Computed values

[r2SCAN+rVV10] TaTl2LiS4 (space group C2): atomic volume = 26.0 Å³ per atom
[DFT (r2SCAN)] La2MgAg4Sn3 (space group P-4m2): atomic volume = 24.2 Å³ per atom
[DFT (r2SCAN)] WNb6Ta (space group Amm2): atomic volume = 17.7 Å³ per atom
[DFT (r2SCAN)] PuLaH5 (space group Cc): atomic volume = 11.8 Å³ per atom
[DFT (r2SCAN)] Sn4RhLi (space group I4/mcm): atomic volume = 20.9 Å³ per atom [observed: volume 20.55 Å³/atom (diffraction)]
[DFT (r2SCAN)] NiCoTi4As2 (space group Pm): atomic volume = 14.8 Å³ per atom
[DFT (r2SCAN)] Ga2Pd9Sb (space group P4/mmm): atomic volume = 15.2 Å³ per atom
[DFT (r2SCAN)] IrMg3Ca (space group P21/m): atomic volume = 22.7 Å³ per atom
[DFT (r2SCAN)] AuY2S (space group Cmcm): atomic volume = 22.8 Å³ per atom
[r2SCAN+rVV10] U3AgRb2Se8 (space group Cm): atomic volume = 33.8 Å³ per atom
[DFT (r2SCAN)] BiSrBa2O6 (space group P-31c): atomic volume = 19.4 Å³ per atom
[DFT (r2SCAN)] Y2RhPtIn4 (space group Amm2): atomic volume = 21.9 Å³ per atom
[r2SCAN+rVV10] AlHg2CsS4 (space group I222): atomic volume = 27.9 Å³ per atom
[DFT (r2SCAN)] PdPt4Se8 (space group R-3m): atomic volume = 22.5 Å³ per atom
[r2SCAN+U+rVV10] CoO2F2 (space group P2/c): atomic volume = 13.6 Å³ per atom
[DFT (r2SCAN)] Ag2SO4 (space group Fd-3m): atomic volume = 12.5 Å³ per atom [observed: Ag2SO4 (Fddd): volume 13.40 Å³/atom (diffraction)]
[DFT (r2SCAN)] CuMnAs (space group Pnma): atomic volume = 15.2 Å³ per atom
[DFT (r2SCAN)] RhKRbF6 (space group P3m1): atomic volume = 15.3 Å³ per atom
[r2SCAN+rVV10] Ac3CeCs3Se8 (space group R-3m): atomic volume = 39.6 Å³ per atom
[DFT (r2SCAN)] AgPt (space group P-6m2): atomic volume = 16.1 Å³ per atom
[r2SCAN+U] Li2FeVP2O10H2 (space group P-1): atomic volume = 9.8 Å³ per atom
[r2SCAN+rVV10] Cs2ZrIBr5 (space group I4mm): atomic volume = 36.5 Å³ per atom
[r2SCAN+U+rVV10] C2H9FeNO7P2 (space group P-1): atomic volume = 8.9 Å³ per atom [observed: volume 9.15 Å³/atom (293 K, diffraction)]
[DFT (r2SCAN)] YBiF6 (space group Fm-3m): atomic volume = 21.9 Å³ per atom
[r2SCAN+rVV10] Zr2I3Cl3 (space group P-62m): atomic volume = 34.9 Å³ per atom
[DFT (r2SCAN)] Ca2Ag3AlGe4 (space group P-4m2): atomic volume = 20.3 Å³ per atom
[DFT (r2SCAN)] La4PdZn3 (space group P4/mmm): atomic volume = 26.0 Å³ per atom
[DFT (r2SCAN)] Y2RuAu (space group P4/mmm): atomic volume = 21.2 Å³ per atom
[DFT (r2SCAN)] Sc5Tc2O12 (space group C2/m): atomic volume = 11.2 Å³ per atom
[DFT (r2SCAN)] CrCo2ZnC (space group P4/mmm): atomic volume = 10.9 Å³ per atom
[r2SCAN+rVV10] CsLuSe2 (space group R-3m): atomic volume = 30.6 Å³ per atom
[DFT (r2SCAN)] ZnCaOS (space group Cmc21): atomic volume = 17.6 Å³ per atom